Simulation summary

MgGeN2 (space group R-3m), +1% biaxial strain in the (0001) plane
functional: MACE-MPA-0+D3(BJ) (machine-learned potential)
volume: 10 Å³/atom

SnS2, sheet, -1.6% uniaxial strain along a shortest lattice vector
functional: GGA-PBE
E(ε) − E(0): 2.411 meV atom⁻¹
uniaxial stress (tension positive): -1.136 N/m

PbTi4C3Ge2 (space group R3m), at 6 GPa
functional: rev-vdW-DF2
volume: 16 Å³/atom

MoSe2 (molybdenum selenide), isolated sheet, uniaxial strain of -1.2% in the sheet plane, transverse to the shortest primitive vector
functional: Stillinger-Weber (force field)
wavenumber of the lowest-lying optical phonon at the Brillouin zone centre (negative if imaginary): 166.6 cm⁻¹

SrB6 (strontium boride) (space group No. 221)
functional: r²SCAN
wavenumber of the lowest-lying optical phonon at the Brillouin zone centre (negative if imaginary): 172.2 cm⁻¹

Mg2CdCaSe4 (magnesium cadmium calcium selenide) (space group No. 8)
functional: GLLB-SC
electron band mass: 0.24 m_e

MgTe (magnesium telluride) (space group No. 225), under 3 GPa
functional: PBE+D3
volume: 25 Å³/atom
expt.: MgTe (P63mc) at ambient pressure: volume 33.00 Å³/atom (diffraction)

CuAu-ordered Ga2AsSb, biaxial ε_∥ = +3%, (001) plane
functional: GGA-PBEsol
volume: 27 Å³/atom

Y3GaO6 (yttrium gallium oxide) (space group No. 146)
functional: HSE06@PBE
computed direct band gap: 6.072 eV
expt.: Y3GaO6 (Cmc21): band gap 5.49 eV (powder, UV-visible absorption)

bcc Fe, +2.25% strain along [110], no Poisson relaxation
functional: LDA
remark: doubtful
E(ε) − E(0): 6.114 meV atom⁻¹

NbSiC2 (space group No. 160)
functional: PET-OMat-S (machine-learned potential)
ΔE_f: 0.1 eV atom⁻¹

Ba2SrZr3O9 (barium strontium zirconium oxide) (space group No. 25), same cell size and shape as Ba2SrTi3O9
functional: GGA-PBE
mean nearest-neighbour distance: 2.141 Å
average Zr-site bond length (5 nearest neighbors): 1.997 Å

KTlO2 (potassium thallium oxide) (space group No. 227)
functional: PET-OMat-S (machine-learned potential)
volume: 29 Å³/atom

InBNAs (space group R3m)
functional: GGA-PBEsol
elastic stiffness coefficient c33: 294.1 GPa
elastic stiffness coefficient c44: 44.36 GPa

Na2TaNbO6 (sodium tantalum niobium oxide) (space group No. 148)
functional: GGA-PBEsol
computed direct band gap: 2.371 eV

Ta3VO10 (tantalum vanadium oxide) (space group No. 6), biaxial ε_∥ = +1.2%, (001) plane
functional: PET-OMat-S (machine-learned potential)
volume: 14 Å³/atom